Calculated properties

When Ca2AuZn6 (space group P-3m1) is calculated with SevenNet-l3i5 (machine-learned potential), the lowest q = 0 optical phonon frequency ν_opt (minus sign if imaginary) is 57.67 cm^-1.
When Ag2HSeI (space group P21/m) is calculated with DFT (PBEsol), the lowest q = 0 optical phonon frequency ν_opt (minus sign if imaginary) is 19.14 cm^-1.
We ran r2SCAN meta-GGA on NbO6Pb2Ti (space group No. 123) (ε_biax = +2% in the (001) plane, all other strains zero) and found that its lowest q = 0 optical phonon frequency ν_opt (minus sign if imaginary) is -67.83 cm^-1.
When LaCoAl5 (space group P4/mmm) (at 4.5 GPa) is calculated with r2SCAN meta-GGA, the lowest q = 0 optical phonon frequency ν_opt (minus sign if imaginary) is 152.5 cm^-1.
We ran SevenNet-l3i5 (machine-learned potential) on GaInMo2O8 (space group No. 44) and found that its lowest q = 0 optical phonon frequency ν_opt (minus sign if imaginary) is 91.09 cm^-1.
When Ba2HfSe4 (space group No. 139) is calculated with PET-OMAD-S+D3(BJ) (machine-learned potential), the lowest q = 0 optical phonon frequency ν_opt (minus sign if imaginary) is 36.16 cm^-1.
When BaCd2SrZn2 (space group No. 164) is calculated with HSE06 hybrid DFT, the lowest q = 0 optical phonon frequency ν_opt (minus sign if imaginary) is 53.91 cm^-1.
We ran DFT (PBEsol) on CdCl6CsGa (space group No. 149) (keeping the CsPbGaCl6 lattice) and found that its lowest q = 0 optical phonon frequency ν_opt (minus sign if imaginary) is 38.20 cm^-1, its mean clamped-ion dielectric constant is 2.785, its n_avg (long-wavelength limit, mean over directions) is 1.669 and its extraordinary minus ordinary refractive index is -0.148.
We ran PET-OMat-S (machine-learned potential) on C3Ge5 (space group No. 8) and found that its lowest q = 0 optical phonon frequency ν_opt (minus sign if imaginary) is 81.10 cm^-1.
We ran DFT (PBEsol) on B3N2P (space group No. 44) ((100) biaxial strain, ε = -0.5%) and found that its lowest q = 0 optical phonon frequency ν_opt (minus sign if imaginary) is 356.9 cm^-1, its isotropic average of the lattice thermal conductivity tensor at 300 K is 199.3 W/(m·K) and its mean phonon thermal conductivity κph at 300 K, excluding phonon-isotope scattering is 223.1 W/(m·K).
When CdKNaO2 (space group No. 12) is calculated with r2SCAN meta-GGA, the lowest q = 0 optical phonon frequency ν_opt (minus sign if imaginary) is 60.85 cm^-1.
When C40 CrSi2 (-1.2% uniaxial strain parallel to [0001]) is calculated with DFT (PBEsol), the lowest q = 0 optical phonon frequency ν_opt (minus sign if imaginary) is 205.4 cm^-1, the isotropic average of the lattice thermal conductivity tensor at 300 K is 25.73 W/(m·K), the κL (⊥ c, 300 K) is 21.97 W/(m·K), the κL,c(300 K) is 33.26 W/(m·K) and the mean phonon thermal conductivity κph at 300 K, excluding phonon-isotope scattering is 27.17 W/(m·K). As measured, unstrained CrSi2 (P6222) has a thermal conductivity of 11.7 W/(m K) (polycrystal, 94% dense, 300 K, less the electrons' part, laser flash), a thermal conductivity of 10.5 W/(m K) (single crystal, in the basal plane, 300 K, less the electrons' part) and a thermal conductivity of 14.5 W/(m K) (single crystal, along c, 300 K, less the electrons' part).
When AlIn2NP2 (space group No. 119) is calculated with DFT (PBEsol), the lowest q = 0 optical phonon frequency ν_opt (minus sign if imaginary) is 90.03 cm^-1, the isotropic average of the lattice thermal conductivity tensor at 300 K is 22.46 W/(m·K), the κL (⊥ c, 300 K) is 25.54 W/(m·K) and the mean phonon thermal conductivity κph at 300 K, excluding phonon-isotope scattering is 22.50 W/(m·K).
We ran DFT (PBEsol) on Li3NaS4Ti (space group No. 215) and found that its lowest q = 0 optical phonon frequency ν_opt (minus sign if imaginary) is 101.2 cm^-1, its mean clamped-ion dielectric constant is 3.641, its n_avg (long-wavelength limit, mean over directions) is 1.908 and its extraordinary minus ordinary refractive index is 0.000.
When K2Se4TlV (space group No. 121) is calculated with HSE06 hybrid DFT, the lowest q = 0 optical phonon frequency ν_opt (minus sign if imaginary) is 41.27 cm^-1.
We ran MACE-MPA-0 (machine-learned potential) on In3Ir2 (space group No. 164) and found that its lowest q = 0 optical phonon frequency ν_opt (minus sign if imaginary) is 82.75 cm^-1.
We ran r2SCAN meta-GGA on AlAs5BGa3 (space group No. 160) (keeping the Ga3AlBP5 lattice) and found that its lowest q = 0 optical phonon frequency ν_opt (minus sign if imaginary) is 42.44 cm^-1.
We ran DFT (PBEsol) on NiO6SrTe (space group No. 149) ((0001) biaxial strain, ε = +3.6%) and found that its lowest q = 0 optical phonon frequency ν_opt (minus sign if imaginary) is 120.9 cm^-1.
When Ca2CuNRh (space group No. 123) is calculated with DFT (PBEsol), the lowest q = 0 optical phonon frequency ν_opt (minus sign if imaginary) is 33.77 cm^-1.
When β-Sn (space group I41/amd) (+1.5% uniaxial strain along [100]) is calculated with SevenNet-l3i5 (machine-learned potential), the lowest q = 0 optical phonon frequency ν_opt (minus sign if imaginary) is 42.08 cm^-1.
We ran PET-OMat-S (machine-learned potential) on GeIrLa (space group No. 129) and found that its lowest q = 0 optical phonon frequency ν_opt (minus sign if imaginary) is 95.45 cm^-1.
We ran DFT (PBEsol) on GaInSr (space group No. 156) and found that its lowest q = 0 optical phonon frequency ν_opt (minus sign if imaginary) is 39.84 cm^-1.
We ran SevenNet-l3i5 (machine-learned potential) on α-IrV (space group No. 65) (-1.5% [100] uniaxial strain, lateral dimensions fixed) (remark: doubtful: it relaxed to a cell whose proportions differ from the given one's by over 8%) and found that its lowest q = 0 optical phonon frequency ν_opt (minus sign if imaginary) is 38.76 cm^-1.
When Na2In2S3Se (space group C2) (on the lattice of Ag2In2S3Se) is calculated with PET-MAD-S 1.6 (machine-learned potential), the lowest q = 0 optical phonon frequency ν_opt (minus sign if imaginary) is 41.81 cm^-1.